Q: What does DFT (LDA) give for Ce7Ni3 (P63mc) (remark: it relaxed far from the starting structure)?
A: The volume per atom is 21 Å³ per atom.

Q: What does hybrid DFT (HSE06) give for tetragonal strontium molybdate(VI)?
A: The volume per atom is 15 Å³ per atom.
In experiments on SrMoO4 (I41/a), the volume is 14.71 Å³/atom (diffraction).